Computed values

Task: estimate the HSE06@PBE result for a 2D sheet of ZrPtS$_{2}$Se$_{2}$ (uniaxial Δa/a$_{0}$ = +3%, with a the shortest lattice vector).
Answer: computed smallest direct gap 1.768 eV

Task: estimate the DFT-PBE result for Cd$_{2}$HgS$_{2}$Se [P3m1, No. 156] ((0001) in-plane biaxial strain of +0.8%).
Answer: lattice constant a 4.297 Å, lattice constant c 10.40 Å, density 5.678 g/cm³, mean distance to the nearest neighbour 2.603 Å, shortest distance from S to its first shell of neighbours 2.574 Å and longest distance from S to its first shell of neighbours 2.598 Å

Task: estimate the DFT-PBE result for BST50 [Pmm2, No. 25].
Answer: density 5.367 g/cm³, mean distance to the nearest neighbour 2.079 Å, lattice constant a 3.965 Å, lattice constant b 7.927 Å and mean distance from the Sr site to its 4 nearest neighbours 2.695 Å

Task: estimate the HSE06@PBE result for CdZnS$_{2}$ [R3m, No. 160] (-3% biaxial strain parallel to (0001), zero out-of-plane strain).
Answer: computed band gap 2.3 eV

Task: estimate the mBJ result for Ga$_{2}$PAs [Pmn2$_{1}$, No. 31] (remark: doubtful).
Answer: mean electron mass 0.22 m_e

Q: What does DFT-PBEsol give for YScAl$_{2}$O$_{6}$ [I$\bar{4}$2m, No. 121]?
A: The computed band gap is 3.0 eV.

Task: estimate the TPSS result for MnCoPtNi [Pmm2, No. 25] ((100) in-plane biaxial strain of +0.5%).
Answer: density of states within about 0.2 eV of the Fermi level 0.839 states/eV per atom, mean Fermi velocity 2.926 10⁵ m/s, spin polarisation near the Fermi level -28.00 % and largest spin moment on one atom 3.319 μB

Task: estimate the GW (G₀W₀@PBE) result for STO [R3m, No. 160].
Answer: computed band gap 3.7 eV
Experimentally, SrTiO3 (perovskite, Pm-3m) has a band gap of 3.25 eV (indirect).

Q: What does PBE0@PBE give for LiZnPS4 [I-4] (-4.5% biaxial strain in the (001) plane)?
A: The computed band gap is 4.6 eV.
In the lab, unstrained LiZnPS4 (I-4) shows a band gap of 3.38 eV (powder, optical gap).

Q: What does PET-MAD-S 1.6 (machine-learned potential) give for CdZnSeTe [R3m, No. 160] ((0001) in-plane biaxial strain of -1.6%) (remark: without LO-TO splitting)?
A: The top optical phonon is 206 cm-1.

Task: estimate the DFT-PBE result for Ni$_{3}$In [Pm$\bar{3}$m, No. 221].
Answer: lowest optical phonon at the zone centre (negative if imaginary) 125.0 cm⁻¹

Q: What does DFT-PBE give for SrCdVO$_{4}$ [I4mm, No. 107]?
A: The energy of formation is -2.1 eV/atom.

Q: What does PET-OMat-S (machine-learned potential) give for HfSiC$_{2}$ [P3m1, No. 156]?
A: The volume is 13 Å³/atom.

Task: estimate the HSEsol result for a 2D sheet of ZrSSe (constrained to the PtSSe lattice).
Answer: computed smallest direct gap 1.922 eV

Task: estimate the PET-MAD-S 1.6+D3(BJ) (machine-learned potential) result for AlB$_{7}$N$_{8}$ [Cmm2, No. 35].
Answer: energy of formation -1.2 eV/atom

Q: What does DFT-PBEsol give for Mn$_{2}$SeTe [R$\bar{3}$m, No. 166]?
A: The density is 6.445 g/cm³, the mean distance to the nearest neighbour is 2.684 Å, the lattice constant a is 3.859 Å, the lattice constant c is 18.97 Å and the mean distance from the Se site to its 6 nearest neighbours is 2.633 Å.

Q: What does r2SCAN0 give for KTlCr$_{2}$F$_{6}$ [Fm$\bar{3}$m, No. 225]?
A: The net moment is 0.8 μB/atom.

Q: What does PET-OMat-S (machine-learned potential) give for ZrWN2 [P-3m1]?
A: The bulk modulus is 289 GPa.

Q: What does PBE+D3(BJ) give for WTiS$_{2}$Te$_{2}$ [P3m1, No. 156]?
A: The volume is 21 Å³/atom.

Q: What does DFT-PBE give for bcc iron ((001) in-plane biaxial strain of +1.5%)?
A: The density is 8.070 g/cm³, the mean distance to the nearest neighbour is 2.463 Å, the shortest distance from Fe to its first shell of neighbours is 2.463 Å, the longest distance from Fe to its first shell of neighbours is 2.463 Å and the strain normal to the (001) plane is -1.436 %.
In experiments on unstrained Fe (α, Im-3m), the density is 7.87 g/cm³.

Q: What does DFT-PBE give for RbCuMnS$_{2}$ [I$\bar{4}$m2, No. 119]?
A: The volume is 22 Å³/atom.

Task: estimate the rSCAN result for TiGeSi$_{2}$O$_{8}$ [P3m1, No. 156] (external pressure of 10 GPa) (remark: doubtful).
Answer: mean electron mass 5.51 m_e

Q: What does DFT-r2SCAN give for Rh2O3(II)-type indium(III) oxide (+1.5% biaxial strain parallel to (001), zero out-of-plane strain) (remark: doubtful)?
A: The hole mass (harmonic mean over directions) is 2.256 m_e.

Task: estimate the PW91 result for a 2D sheet of Al$_{2}$NCl.
Answer: hole mass (harmonic mean over directions) 1.240 m_e

Task: estimate the optB88-vdW result for C15 ZrZn$_{2}$ [Fd$\bar{3}$m, No. 227] (-3% [001] uniaxial strain).
Answer: density of states within about 0.2 eV of the Fermi level 1.214 states/eV per atom, energy relative to the unstrained cell 7.966 meV/atom and uniaxial stress, positive in tension -5.409 GPa

Q: What does PBEsol+D3(BJ) give for silica [P6$_{2}$22, No. 180]?
A: The computed smallest direct gap is 5.732 eV.
When SiO2 (P42/mnm) is measured, the optical gap is 8.75 eV (single crystal, 290 K, optical absorption threshold).

Task: estimate the DFT-PBE result for YIn$_{3}$N$_{4}$ [Pm$\bar{3}$m, No. 221].
Answer: volume 14 Å³/atom

Task: estimate the DFT-PBEsol result for GeSi$_{9}$ [Imm2, No. 44].
Answer: hole mass (harmonic mean over directions) 0.207 m_e

Q: What does DFT-PBE give for YAlTaNbO$_{8}$ [P2, No. 3] (+2% [010] uniaxial strain, lateral dimensions fixed)?
A: The hole mass (harmonic mean over directions) is 1.820 m_e, the energy relative to the unstrained cell is 2.563 meV/atom and the uniaxial stress, positive in tension is 3.756 GPa.

Task: estimate the PBE+U result for SrLa$_{2}$NiO$_{5}$ [I4/mcm, No. 140].
Answer: lattice constant a 6.834 Å and lattice constant c 11.63 Å

Q: What does r2SCAN+D3(BJ)-ATM+SOC give for Ga4Te2SeS [P3m1]?
A: The computed smallest direct gap is 0.357 eV.

Q: What does DFT-PBEsol give for ordered ZnS0.25Se0.25Te0.5 [#8]?
A: The computed band gap is 0.4 eV.